[r²SCAN] orthorhombic FeMnTa (space group #74): largest atomic moment = 2.34 μB, magnetisation = 1.07 T, size of the spin polarisation at Fermi level = 3 %, lead of parallel spins over the best other order = 63 meV per magnetic atom
[r²SCAN] tetragonal MnNaP (space group #129): largest atomic moment = 3.76 μB, magnetisation = 0.00 T, lead of parallel spins over the best other order = -543 meV per magnetic atom [experiment: ordered moment = 3.63 μB (for Mn, at 15 K, by neutron diffraction)]
[r²SCAN] Rb2CuCl4 (space group Cmce): largest atomic moment = 0.58 μB, magnetisation = 0.06 T, lead of parallel spins over the best other order = 0.0 meV per magnetic atom
[r²SCAN] rhombohedral Ca3CoFe8O16 (space group #160): largest atomic moment = 3.88 μB, magnetisation = 0.00 T, lead of parallel spins over the best other order = -65 meV per magnetic atom
[r2SCAN+U] orthorhombic CaCo4O5 (space group #36): largest atomic moment = 2.47 μB, magnetisation = 0.00 T, lead of parallel spins over the best other order = -39.2 meV per magnetic atom
[r²SCAN] rhombohedral CrMnS2 (space group #160) (remark: the magnetic order is undecided): largest atomic moment = 4.08 μB, magnetisation = 0.21 T, size of the spin polarisation at Fermi level = 100 %
[PBE] Li2CoCl4 (space group Cmmm): largest atomic moment = 2.51 μB, magnetisation = 0.00 T, lead of parallel spins over the best other order = -3 meV per magnetic atom [experiment: Li2CoCl4 (low temperature orthorhombic, Cmmm): ordered moment = 2.19 μB (for Co, 3.5 K, neutron powder diffraction)]
[r2SCAN+U] triclinic FeMgO8V2 (space group #2): largest atomic moment = 3.35 μB, magnetisation = 0.00 T, lead of parallel spins over the best other order = -10.3 meV per magnetic atom
[r²SCAN] monoclinic CoLa2O6Re (space group #14) (remark: the magnetic order is undecided): largest atomic moment = 2.47 μB, magnetisation = 0.00 T
[r²SCAN] CsAgF4 (space group P-62m): largest atomic moment = 0.71 μB, magnetisation = 0.00 T, lead of parallel spins over the best other order = -62 meV per magnetic atom
[r²SCAN] orthorhombic AsGeRhTc (space group #31) (remark: the magnetic order is undecided): largest atomic moment = 0.24 μB, magnetisation = 0.07 T, size of the spin polarisation at Fermi level = 29 %, lead of parallel spins over the best other order = 1.3 meV per magnetic atom
[PBEsol] VMn4P4 (space group I4/m): largest atomic moment = 0.70 μB, magnetisation = 0.00 T, size of the spin polarisation at Fermi level = 0.0 %, lead of parallel spins over the best other order = -10 meV per magnetic atom
[PBE] monoclinic AlCr2O5 (space group #15): largest atomic moment = 1.95 μB, magnetisation = 0.00 T, lead of parallel spins over the best other order = -1 meV per magnetic atom
[r2SCAN+U] rhombohedral BaFe4La3O12 (space group #155): largest atomic moment = 3.90 μB, magnetisation = 0.00 T, size of the spin polarisation at Fermi level = 0.0 %, lead of parallel spins over the best other order = -110 meV per magnetic atom
[PBE] trigonal F6Rb2Ru (space group #164): largest atomic moment = 1.16 μB, magnetisation = 0.15 T, size of the spin polarisation at Fermi level = 100 %, lead of parallel spins over the best other order = 1 meV per magnetic atom
[r²SCAN] Co2AsS3 (space group P21): largest atomic moment = 0.96 μB, magnetisation = 0.14 T, size of the spin polarisation at Fermi level = 100 %, lead of parallel spins over the best other order = 14 meV per magnetic atom
[r2SCAN+U] CrTiO3 (space group Cc) (remark: the magnetic order is undecided): largest atomic moment = 2.37 μB, magnetisation = 0.46 T, lead of parallel spins over the best other order = -39.2 meV per magnetic atom
[r2SCANh] tetragonal CrF3Tl (space group #140): largest atomic moment = 3.09 μB, magnetisation = 0.00 T, lead of parallel spins over the best other order = -7 meV per magnetic atom
[r2SCAN+rVV10] cubic cobaltous chloride (space group #205): largest atomic moment = 2.59 μB, magnetisation = 0.00 T [experiment: CoCl2 (rhombohedral, R-3m): ordered moment = 3.1 μB (for Co, neutron diffraction)]
[r2SCAN+U] Co3V2O8 (space group C2/m): largest atomic moment = 2.60 μB, magnetisation = 0.00 T, lead of parallel spins over the best other order = -4 meV per magnetic atom
[r2SCAN+rVV10] orthorhombic F8SnV (space group #44): largest atomic moment = 0.73 μB, magnetisation = 0.00 T, lead of parallel spins over the best other order = -9 meV per magnetic atom
[r²SCAN] Lu2Co3OsSi4 (space group P-4m2): largest atomic moment = 0.59 μB, magnetisation = 0.00 T, size of the spin polarisation at Fermi level = 0.0 %, lead of parallel spins over the best other order = -6 meV per magnetic atom
[r²SCAN] cubic manganese(IV) oxide (space group #205): largest atomic moment = 2.47 μB, magnetisation = 0.00 T, lead of parallel spins over the best other order = -74 meV per magnetic atom [experiment: MnO2 (rutile, P42/mnm): ordered moment = 2.34 μB (for Mn, neutron scattering)]
[r2SCAN+U] cubic F3FeHe (space group #221): largest atomic moment = 4.08 μB, magnetisation = 0.00 T, lead of parallel spins over the best other order = -172.6 meV per magnetic atom